| crystal | symmetry | method | remark | result | lab value |
|---|---|---|---|---|---|
| monoclinic VBa$_{3}$SiO$_{7}$ | P2$_{1}$, No. 4 | r2SCAN+U | - | enthalpy of formation -3.12 eV per atom | - |
| rhombohedral AlSeCl$_{7}$ | R3m, No. 160 | r2SCAN+rVV10 | - | volume 30.0 Å³ per atom | AlSeCl7 (P1): volume 28.02 Å³/atom (diffraction) |
| triclinic SnZnCu$_{2}$SeS$_{3}$ | P1, No. 1 | HSE | - | enthalpy of formation -0.57 eV per atom | - |
| monoclinic Lu$_{3}$Ta$_{2}$O$_{10}$H | Pc, No. 7 | r2SCANh | - | volume 11.6 Å³ per atom | - |
| MoTcCl7 | C2/m | r2SCAN+U | - | volume 26.3 Å³ per atom | - |
| TiVSe4 | P2/m | r²SCAN | the magnetic order is undecided | magnetic moment 0.20 Bohr magnetons per atom | - |
| hexagonal rubidium strontium bismuth fluoride RbSrBiF$_{6}$ | P-6, No. 174 | r²SCAN | - | enthalpy of formation -3.25 eV per atom | - |
| orthorhombic vanadium boride V$_{3}$B$_{4}$ | Immm, No. 71 | r²SCAN | - | G-modulus 249 GPa; E-modulus 582 GPa | - |